First-principles data

Compound, Space group, Case, measured, Theory, Remark, Result
tetragonal bismuth oxide iodide, -, -, -, r2SCAN+D4, the highest polar mode's, zone-center TO phonon frequency 449 cm⁻¹
α-V2O5, Pmmn, -, volume = 12.65 Å³/atom (diffraction), optB88-vdW, -, cell volume per atom 12.8 Å^3/atom
NiAs-type PtSn, P6_3/mmc, -, "a = 4.111, c = 5.439 Å (NiAs type (B8), X-ray diffraction)", r2SCANh, -, cell length a 4.121 angstrom; c lattice constant 5.466 angstrom
Li2In2SiS6, Cc, structure relaxed at the r²SCAN level, band gap = 3.61 eV (powder), "r2SCAN with independent particles and HSE06's gap, where absorption reaches 1 per μm", -, computed optical gap 3.53 eV
slaked lime, P-3m1, -, "bulk modulus = 32.4 GPa (trigonal portlandite (brucite group), single crystal, Brillouin spectroscopy)", DFT (r2SCAN), -, B_0 38 GPa
rhombohedral LAO, -, -, volume = 10.85 Å³/atom (diffraction), r2SCAN0, -, cell volume per atom 10.7 Å^3/atom
ytterbium monophosphide, Fm-3m, -, "a = 5.542 Å (rock salt (NaCl type), single crystal, 300 K, X-ray diffraction)", BLYP, -, cell length a 5.732 angstrom
YAG (yttrium aluminum garnet), Ia-3d, -, "formation enthalpy = -7177 kJ/mol (298 K, calorimetry)", LAK, -, formation energy per atom -3.56 eV/atom
K3GdF6, P2_1/c, -, -, BLYP, -, highest zone-centre mode frequency (LO/TO splitting included) 430 cm⁻¹
Ba2CuTeO6, C2/m, -, -, HSE06+D3, the highest polar mode's, zone-center TO phonon frequency 761 cm⁻¹
ErFeO3 orthoferrite, -, -, -, hybrid DFT (HSE06), -, static relative permittivity 25.7
CsCl-type iron monoaluminide, -, -, volume = 12.32 Å³/atom (diffraction), r2SCANh, -, cell volume per atom 13.1 Å^3/atom
CABB double perovskite, -, -, bulk modulus = 27.3 GPa, DFT (r2SCAN), -, B_0 25 GPa
luberoite (Pt5Se4), -, -, volume = 18.35 Å³/atom (diffraction), hybrid DFT (HSE06), -, cell volume per atom 18.5 Å^3/atom
Sn4As3, R-3m, -, volume = 24.76 Å³/atom (diffraction), optB88-vdW, -, cell volume per atom 26.2 Å^3/atom
Hf2Au, I4/mmm, -, "a = 3.231, c = 11.606 Å (C11b)", PBE0, -, cell length a 3.239 angstrom; c lattice constant 11.741 angstrom